Computed values

| crystal | symmetry | system | functional | remark | result | measured |
|---|---|---|---|---|---|---|
| hexagonal boron nitride | - | +1.2% [11-20]/[0001] shear strain | G0W0+BSE | - | binding energy of the lowest direct exciton 0.845 eV; energy of the lowest bright exciton 5.728 eV; refractive index at 589 nm with excitons 2.103 | unstrained BN (hexagonal (graphite-like), P63/mmc): refractive index = 1.8 (300 K, infrared); unstrained BN (hexagonal, P63/mmc): exciton binding energy = 130 meV |
| Ti4IrPt3Ge4 | P-43m | - | r²SCAN | - | density 9.944 g/cm³; mean distance to the nearest neighbour 2.558 Å; lattice constant a 5.947 Å; mean distance from Pt to its 8 nearest neighbours 2.583 Å; mean distance from Ir to its 8 nearest neighbours 2.550 Å | - |
| HfTeHBr | R3m | - | vdW-DF3-opt1 | - | mean electron effective mass 0.48 m_e | - |
| Ti3Ge5As | C2 | - | PBEsol | - | formation energy -0.6 eV/atom | - |
| Rb2I2BrCl3 | R3m | - | PBEsol | - | bulk modulus 11 GPa | - |
| Ca3Al2As4 | C2/c | biaxial ε∥ = +2.4%, (010) plane | PBEsol | - | energy relative to the unstrained cell 8.638 meV/atom; mean in-plane stress, positive in tension 2.260 GPa | - |
| LaY2Cu | P4/mmm | - | TM | - | formation energy 0.0 eV/atom | - |
| MgTiRhTl | F-43m | - | PET-OMat-S+D3(BJ) (machine-learned potential) | - | lowest optical phonon at the zone centre (negative if imaginary) 149.4 cm⁻¹; mean lattice thermal conductivity at 300 K 2.159 W/(m K); mean lattice thermal conductivity at 300 K with a single isotope of each element 2.166 W/(m K) | - |
| K2Na2SSe | P4mm | - | r²SCAN | - | median energy of the optical transitions 6.343 eV | - |
| Na4Ni5Pd | Cm | - | HISS | doubtful | energy of mixing from Na2Pd3 and Na2Ni3 in the Immm structure -89.72 meV/atom | - |
| Os4Si3Ge | R3 | - | PET-OMAD-S (machine-learned potential) | - | volume 14 Å³/atom | - |
| BaAl2PbO6 | R-3 | - | AM05 | doubtful: it includes the strain energy of another functional's geometry | formation energy -2.2 eV/atom | - |
| ZrS2 | R-3m | +0.5% biaxial strain in the (0001) plane | HSE06+D3(BJ) | - | volume 22 Å³/atom | - |
| Te2PtS6 | C2/m | - | r2SCAN+D3(BJ) | - | formation energy -0.2 eV/atom | - |
| SrSiO3 (strontium metasilicate) | Pm-3m | - | PBEsol+D3 | - | volume 10 Å³/atom | SrSiO3 (C2/c): volume = 14.87 Å³/atom (293 K, diffraction) |
| W2IrPt | Cmmm | - | r²SCAN | - | phonon-limited resistivity at 300 K 16 μΩ cm | - |
| Pb3S2BrCl | Cm | - | PBEsol | - | lattice constant a 13.84 Å; lattice constant b 4.168 Å; lattice constant c 7.805 Å; density 6.043 g/cm³; mean distance to the nearest neighbour 2.836 Å; β of the conventional cell 102.2 ° | - |
| Cd2YPO6 | R-3 | - | G0W0+BSE | - | refractive index at 589 nm with excitons 2.094 | - |
| BaSrMo2O8 | I-4m2 | - | LDA+U | doubtful | hole mass (harmonic mean over directions) 2.213 m_e | - |
| In3GaAsP3 | R3m | - | PET-OMat-S (machine-learned potential) | - | mean lattice thermal conductivity at 300 K 17.36 W/(m K); lattice thermal conductivity across the c axis at 300 K 19.51 W/(m K); lattice thermal conductivity along the c axis at 300 K 13.05 W/(m K); mean lattice thermal conductivity at 300 K with a single isotope of each element 17.45 W/(m K) | - |
| TlInS2 (thallium indium sulfide) | R3m | - | PBEsol | without LO-TO splitting | highest zone-center phonon frequency 267 cm-1 | - |
| CsRbLi2Te2 | P4mm | - | DD-RSH-CAM | - | theoretical smallest direct gap 3.624 eV | - |
| BaNi4O8 | R-3m | - | PBEsol+DMFT | - | largest lasting moment of a d shell in the paramagnet 1.729 μB; largest instantaneous moment of a d shell 1.809 μB | - |
| V2NSb | P63/mmc | - | PBEsol | - | volume 13 Å³/atom | - |
| Sr2FeO2F2 | I4/mmm | uniaxial strain ε = -3.6% along [110] | r²SCAN | without LO-TO splitting | highest zone-center phonon frequency 542 cm-1 | - |
| Sc2Ru3Ir | R-3m | in the unit cell of Sc2Fe3Ir | WC | - | density of states within about 0.2 eV of the Fermi level 0.731 states/eV per atom | - |
| Pt2RhAl | P4/mmm | - | PBEsol | - | bulk modulus 252 GPa | - |
| PbSn2ZnSe4 | Cm | - | MACE-MPA-0 (machine-learned potential) | - | bulk modulus 22 GPa | - |
| Sr2AgSb | R-3m | - | TPSSh | doubtful: the step to a band edge, which was taken from another method's bands, may not hold here | theoretical smallest direct gap 0.450 eV | - |
| defect chalcopyrite cadmium indium telluride | I-4 | - | HSE06 | - | theoretical smallest direct gap 1.646 eV | smallest direct gap = 1.25 eV (293 K, unpolarized, optical absorption) |
| ZrNbAl4 | F-43m | biaxial ε∥ = -0.5%, (001) plane | optB86b-vdW | - | volume 17 Å³/atom | - |
| Ga5N2PSbAs | Cm | - | HSE06 | - | formation energy -0.1 eV/atom | - |